Computed values

crystal, space group, system, experiment, functional, result
rhombohedral Zr3N, R-3c, "neutral missing N atom, 32-site supercell", -, HSE06, density of states within about 0.4 eV of the Fermi level 0.566 states/eV per atom
ZrPt6Sn, P4/mmm, -, -, r²SCAN+SOC, density of states within about 0.4 eV of the Fermi level 0.292 states/eV per atom
Cr3Si-type Nb3Si, -, "Bi at the Si position, 1 in every 16 substituted", -, r²SCAN+SOC, density of states within about 0.4 eV of the Fermi level 0.972 states/eV per atom
hexagonal La3NiAl5, P-62m, "Sn at the Al position (6-fold site), 20% Sn substitution", -, LDA, density of states within about 0.4 eV of the Fermi level 0.651 states/eV per atom
FeNi3S4, P-43m, -, -, PBEsol, density of states within about 0.4 eV of the Fermi level 0.678 states/eV per atom; spin polarisation near the Fermi level 22.73 %; largest spin moment on one atom 0.660 μB
rhombohedral AgGaTe2, R3m, "neutral missing Ga atom, 28-site supercell", -, MVS, density of states within about 0.4 eV of the Fermi level 0.342 states/eV per atom
triclinic Ca5Pd2, P-1, "Zr at the Ca position (4-fold site), 1 in every 20 substituted", -, r2SCAN, density of states within about 0.4 eV of the Fermi level 0.671 states/eV per atom
tetragonal CaFe4Al8, I4/mmm, -, "ordered moment = 0.714 μB (for Fe, 4 K, neutron powder diffraction)", vdW-DF-cx, density of states within about 0.4 eV of the Fermi level 0.630 states/eV per atom; spin polarisation near the Fermi level -29.54 %; largest spin moment on one atom 1.548 μB